{"compound": "orthorhombic Cu2Au", "space_group": "Cmcm", "system": "(010)-oriented surface", "method": "r2SCAN", "surface formation energy [J/m²]": 1.16}
{"compound": "Hf3Co", "space_group": "Cmcm", "system": "neutral Co vacancy", "method": "r2SCAN", "E_vac (most electronegative element) [eV]": 1.47, "net magnetic moment of the vacancy supercell relative to the pristine supercell [μ_B]": 2.09}
{"compound": "orthorhombic Pr3Au5In", "space_group": "Amm2", "method": "r2SCAN", "bulk modulus K [GPa]": 88}
{"compound": "BaThN2", "space_group": "P63/mmc", "method": "r²SCAN+rVV10", "calculated density [g/cm^3]": 8.49, "formation energy with respect to competing phases [meV/atom]": -103, "cohesive energy [eV per atom]": 6.04}
{"compound": "X2-yttrium oxyorthosilicate", "method": "HSE06", "calculated direct gap Eg^dir [eV]": 6.51, "calculated electronic band gap Eg with SOC included [eV]": 6.51, "measured": "optical gap 6.69 eV (8 K)"}
{"compound": "ZnTe", "space_group": "P6422", "system": "interstitial Ni", "method": "the study of a defect (r²SCAN+rVV10, against HSE06's band edges)", "defect formation energy at mid-gap under the most favorable growth conditions [eV]": 1.02, "ΔEf of the interstitial (EF at mid-gap, μ of the pure element) [eV]": 0.94}
{"compound": "Mg2TeI2", "space_group": "R-3m", "method": "HSE06", "calculated direct gap Eg^dir [eV]": 3.14, "calculated electronic band gap Eg with SOC included [eV]": 2.02}
{"compound": "tetragonal Cu3TaS4 (copper tantalum sulfide)", "space_group": "I-42m", "method": "r2SCAN", "bulk modulus K [GPa]": 85}
{"compound": "rhombohedral YAl16Sb15O48", "space_group": "R3", "method": "optB86b-vdW", "net magnetic moment μ [μ_B/atom]": 0.00}
{"compound": "rhombohedral La3Mn2Sb3O14", "space_group": "R-3m", "method": "HSE06", "formation energy [eV per atom]": -2.37}
{"compound": "tetragonal ordered Mg0.25Hg0.25Cd0.5Te", "space_group": "I-42m", "method": "r²SCANh", "atomic volume [Å³/atom]": 34.9}
{"compound": "h-BN", "space_group": "P63/mmc", "system": "Be on B's site", "method": "r²SCAN+rVV10, against HSE06's band edges", "trap depth of the deepest defect level, relative to the nearest band edge [eV]": 1.25, "acceptor charge transition level referenced to the VBM [eV]": 1.25, "classical energy barrier to non-radiative capture at the defect [eV]": 12.43, "acceptor-related emission peak energy [eV]": 3.96}
{"compound": "Y15Ag16InSe32", "space_group": "P1", "method": "HSE06", "net magnetic moment μ [μ_B/atom]": 0.00}
{"compound": "tetragonal ordered Cd0.5Zn0.5SiAs2", "space_group": "I-4", "system": "boron incorporated on the silicon sublattice", "method": "r²SCAN, against HSE06's band edges", "donor level below the CBM [eV]": 1.68}
{"compound": "BaGaGe", "space_group": "P63/mmc", "method": "r2SCAN", "net magnetic moment μ [μ_B/atom]": 0.00}
{"compound": "monoclinic LiAlF4 (lithium aluminum tetrafluoride)", "space_group": "P21/c", "system": "(100)-oriented surface", "method": "r²SCAN+rVV10", "semilocal ionization energy [eV]": 7.43, "semilocal EA [eV]": -1.37}
{"compound": "orthorhombic HoSBr", "space_group": "Pmmn", "method": "the study of doping limits (r²SCAN+rVV10, against HSE06's band edges)", "n-type pinning energy below the CBM [eV]": -0.36, "EF − EV at the p-type doping limit [eV]": 0.96}
{"compound": "orthorhombic HfTi2As", "space_group": "Cmcm", "system": "(130)-oriented surface", "method": "r2SCAN", "Ead of F using r²SCAN [eV]": -3.133}
{"compound": "Hf2ZrNi4Si4", "space_group": "Immm", "system": "interstitial Al", "method": "r2SCAN", "insertion voltage V_ins (one Al atom added) [V]": -1.06, "volume occupied by a single inserted Al atom [Å3]": 20.0, "change in total magnetization of the cell upon insertion of one Al atom [μ_B]": 0.00}
{"compound": "LiNbO3-type magnesium metastannate", "method": "r2SCAN", "calculated density [g/cm^3]": 5.70, "formation energy with respect to competing phases [meV/atom]": 6, "cohesive energy [eV per atom]": 5.01}
{"compound": "tetragonal TcCuAl2", "space_group": "P4/mmm", "method": "r²SCAN, from the Fermi surface", "average plasma frequency ωp [eV]": 5.04}
{"compound": "monoclinic Ca2Fe7O11", "space_group": "C2/m", "system": "(001)-oriented surface", "method": "r²SCAN+rVV10", "surface formation energy [J/m²]": 1.65}
{"compound": "monoclinic Cu3AsSe3S", "space_group": "Cm", "system": "(20-1)-oriented surface", "method": "r2SCAN", "surface formation energy [J/m²]": 0.31}
{"compound": "tetragonal MgBeSi2P4", "space_group": "I-4", "method": "r2SCAN", "atomic volume [Å³/atom]": 18.7}